Computed values

Within HSE, MgCuTe₂ [Amm2] is found to have a volume per atom of 25 A^3/atom.
Within rev-vdW-DF2, ZrTeS₄ [C2/m] is found to have a volume per atom of 24 A^3/atom.
Within GGA-PBEsol, SrMg₃S₄ [P4/mmm] is found to have a volume per atom of 20 A^3/atom.
Within AM05, Al₂S₃ [Cc] is found to have a volume per atom of 22 A^3/atom.
TiV₄Mo₃ [P4/mmm] was studied in SCAN, where its volume per atom equals 14 A^3/atom.
Within rMS-RPBEl, RuPt4 [R-3m] is found to have a volume per atom of 15 A^3/atom.
HfCoPt2 [P4/mmm] was studied in HSE (remark: doubtful), where its volume per atom equals 15 A^3/atom.
Within rSCAN, MgTaSb [P4/nmm] is found to have a volume per atom of 21 A^3/atom.
Within rSCAN, Ta₂Si [I4/mcm] (+2.4% uniaxial strain along [100]) is found to have a volume per atom of 16 A^3/atom.
Within GGA-PBEsol, chalcopyrite CuAlSe2 [I-42d] (-1% biaxial strain in the (100) plane) is found to have a volume per atom of 21 A^3/atom. As measured, unstrained CuAlSe2 (I-42d) has a volume of 21.54 Å³/atom (diffraction).
Ca2ScRuO6 [Fm-3m] was studied in DFT-LDA (remark: not the ground state; doubtful), where its volume per atom equals 12 A^3/atom.
Al₂PSb [R3m] (at 4 GPa) was studied in DFT-LDA, where its volume per atom equals 23 A^3/atom.
Within r2SCAN+D3(BJ), Rb₂VCl₃F [Immm] (+0.8% uniaxial strain along [001]) (remark: not the ground state) is found to have a volume per atom of 25 A^3/atom.
Within HSE06+D3(BJ), GaInS₃ [Cmc2₁] is found to have a volume per atom of 21 A^3/atom.
Within GGA-PBEsol, PdNiF₆ [R3̄] is found to have a volume per atom of 12 A^3/atom.
NbPd₂P₂ [P3̄m1] was studied in r²SCAN, where its volume per atom equals 16 A^3/atom.